Simulation summary

vdW-DF-cx predicts that CuGaInNaTe₄ in I-4 has a me* of 0.07 m0.
HSE06 hybrid DFT gives Li₂Mg₂P₄Sr₃ in P-3m1 a volume per atom of 22.5 Å3/atom.
HSE06 hybrid DFT gives AgCuGa₂O₄ in P-6m2 (pressure: 4.5 GPa) a computed direct band gap of 3.241 eV.
HSE06 hybrid DFT gives CdCs₂F₆Rb in C2/m (remark: doubtful: the cells may differ in a second way, such as a distortion that only some of them made, so their differences needn't come from the stated change) an average DOS within approximately ±0.2 eV of the Fermi level of 0.638 states/eV per atom.
r2SCAN meta-GGA predicts that HfSiO4 in I41/a (on the lattice of TiSiO4) has a nearest-neighbor distance averaged over all atoms of 1.690 Å and a mean distance d_avg of the 8 nearest atoms from the Hf site of 2.124 Å.
HSE06 hybrid DFT predicts that PbFCl-type BaClF (+2.4% [001]/[110] shear strain) has a computed energy gap of 6.80 eV.
HSE06 hybrid DFT predicts that ordered Ga₀.₅Al₀.₅N in R3m has a computed direct band gap of 3.895 eV.
r²SCAN+D3(BJ) predicts that SeOF2 in P21/m has a min. optical phonon freq. at Γ (imag. as negative) of 55.24 cm⁻¹.
r²SCAN+D3(BJ) gives Br₂IIn in Cm (remark: doubtful) a harmonic average of the effective mass of holes over crystal directions of 1.282 m0.
MACE-MPA-0+D3(BJ) (machine-learned potential) gives MgCd3O4 in P-43m (+1.5% uniaxial strain along [110], other dimensions held) (remark: without LO-TO splitting) an ω_max(Γ) of 485 cm⁻¹.
DFT (PBEsol) gives HgPb₄STe₄ in R3m (remark: without LO-TO splitting) an ω_max(Γ) of 186 cm⁻¹.
DFT (PBEsol) predicts that ordered Mg₀.₅Cd₀.₅Se in P1 (remark: doubtful) has an average high-frequency dielectric constant of 6.396 and a directionally averaged long-wavelength refractive index of 2.529.
HSE06 hybrid DFT gives Ti2W2CN in I-4m2 a computed energy gap of 0.00 eV.
PET-MAD-S 1.6 (machine-learned potential) gives CdPb₄Te₅ in I4/m an enthalpy of formation of -0.50 eV atom⁻¹.
HSE06+D3(BJ) gives P in P2/m (ε_[010] = +1%, uniaxial) a volume per atom of 18.1 Å3/atom. Experimentally, unstrained P (Cmce) has a volume of 19.03 Å³/atom (293 K, diffraction).
BEEF-vdW gives B₄FeMn₂Re in Pm an average DOS within approximately ±0.4 eV of the Fermi level of 0.558 states/eV per atom, a spin polarisation near the Fermi level of -17.79 %, a highest spin moment of any atom of 2.164 μB and a Mn₃FeB₄–Re₃FeB₄ mixing energy (Pm endmembers as reference) of -7.354 meV atom⁻¹.